DFT results

compound  symmetry  case  functional  remark  result  observed
ordered Ba0.5Sr0.5HfO3  I-42m  -  DFT-PBEsol  doubtful  directionally averaged hole effective mass (harmonic mean) 2.308 m₀  -
BaAl4  I4/mmm  2 GPa  DFT-r2SCAN  -  unit cell dimension a 4.510 Å; lattice constant c 11.20 Å; calculated density 3.575 g/cm^3; mean nearest-neighbour (NN) spacing 2.834 Å; min. Ba–1NN distance 3.456 Å; d_max from Ba to its first coordination shell 3.595 Å  BaAl4 (I4/mmm) at ambient pressure: density = 3.54 g/cm³ (X-ray density); BaAl4 (body-centred tetragonal, I4/mmm) at ambient pressure: a = 4.54, c = 11.16 Å
ordered Ge0.75Si0.25  P-4m2  uniaxial [001] strain of +1%  Tersoff (force field)  -  min. optical phonon freq. at Γ (imag. as negative) 170.3 cm-1  -
rutile TaO2  P42/mnm  at 9 GPa  MACE-MPA-0 (machine-learned potential)  -  average volume per atom 11.6 Å^3/atom  TaO2 (I41/a) at ambient pressure: volume = 11.31 Å³/atom (diffraction)